Computed values

At the optB88-vdW level, B2 GaRu [Pm-3m] (+0.75% biaxial strain in the (001) plane) (remark: without LO-TO splitting) shows a highest zone-center phonon of 211 cm⁻¹.

According to SevenNet-l3i5 (machine-learned potential), Sc2Ba2O5 [P21/c] (remark: without LO-TO splitting) has a highest zone-center phonon of 750 cm⁻¹.

At the PET-OMAD-S (machine-learned potential) level, Y2Ba2S5 [Ima2] (remark: without LO-TO splitting) shows a highest zone-center phonon of 376 cm⁻¹.

At the PET-MAD-S 1.6 (machine-learned potential) level, CaAl2S4 [I4/m] (remark: without LO-TO splitting) shows a highest zone-center phonon of 522 cm⁻¹.

According to SevenNet-0 (machine-learned potential), TaYO4 [P-4m2] (remark: without LO-TO splitting) has a highest zone-center phonon of 673 cm⁻¹. Experiment gives TaYO4 (C2/c) a highest zone-centre phonon of 825 cm⁻¹ (powder, Raman at room temperature).

According to DFT-HSE06, Bi3Sb2Se [Immm] (remark: without LO-TO splitting) has a highest zone-center phonon of 123 cm⁻¹.

At the r2SCAN+D3(BJ) level, C3H9ISn [P21/m] (at 3 GPa) (remark: without LO-TO splitting) shows a highest zone-center phonon of 3206 cm⁻¹.

At the DFT-r2SCAN level, Al3Si5N9O [Pbcm] (remark: without LO-TO splitting) shows a highest zone-center phonon of 1279 cm⁻¹.

At the PET-OMat-S (machine-learned potential) level, HfRb2Cl4Br2 [C2/m] (remark: without LO-TO splitting) shows a highest zone-center phonon of 300 cm⁻¹.

At the DFT (LDA) level, SrAl2S4 [I422] (remark: without LO-TO splitting) shows a highest zone-center phonon of 518 cm⁻¹.

At the DFT-PBEsol level, Sc2LaO4 [Cmcm] (remark: without LO-TO splitting) shows a highest zone-center phonon of 513 cm⁻¹.

According to PET-OMAD-S (machine-learned potential), SnZrSi6C4Ge4 [Amm2] (remark: without LO-TO splitting) has a highest zone-center phonon of 786 cm⁻¹.

At the DFT-PBEsol level, Nb2V2Si3 [C2/m] (remark: without LO-TO splitting) shows a highest zone-center phonon of 449 cm⁻¹.

According to DFT-PBEsol, Al2Ga3P4Sb [Imm2] (remark: without LO-TO splitting) has a highest zone-center phonon of 437 cm⁻¹.

At the DFT-PBEsol level, SrPbPBr [R3m] (remark: without LO-TO splitting) shows a highest zone-center phonon of 256 cm⁻¹.

According to EAM (force field), W5Ta2Ti [Pm] (remark: without LO-TO splitting) has a highest zone-center phonon of 279 cm⁻¹.